Calculated properties

Formula & Symmetry & System & Theory & Volume [Å^3/atom] & expt. \\
\hline
TaTi & P$\bar{3}$m1 & - & DFT-PBEsol & 17 & - \\
Al$_3$Sc$_2$Ta$_2$ & P6/mmm & biaxially strained by +0.5% in the (0001) plane & PET-OMat-S (machine-learned potential) & 19 & - \\
epsilon-NTa & P$\bar{6}$2m & - & DFT-PBEsol & 11 & volume 11.34 Å³/atom (diffraction) \\
anatase (O$_2$Ti) & - & biaxially strained by +0.75% in the (001) plane & CHGNet 0.3.0 (machine-learned potential) & 12 & unstrained O2Ti (I41/amd): volume 11.17 Å³/atom (diffraction) \\
ordered Cd$_{0.625}$Zn$_{0.375}$S$_{0.875}$Se$_{0.125}$ & R3m & - & PET-MAD-S 1.6 (machine-learned potential) & 24 & - \\
AgAsIP & Pmm2 & - & DFT-PBEsol & 23 & - \\
BiSbSe$_2$Te & R3m & biaxially strained by +1.5% in the (0001) plane & PBE+D3(BJ) & 29 & - \\
1T-NbSe$_2$ & - & biaxially strained by -3% in the (0001) plane & rev-vdW-DF2 & 21 & unstrained NbSe2 (P-6m2): volume 21.56 Å³/atom (diffraction) \\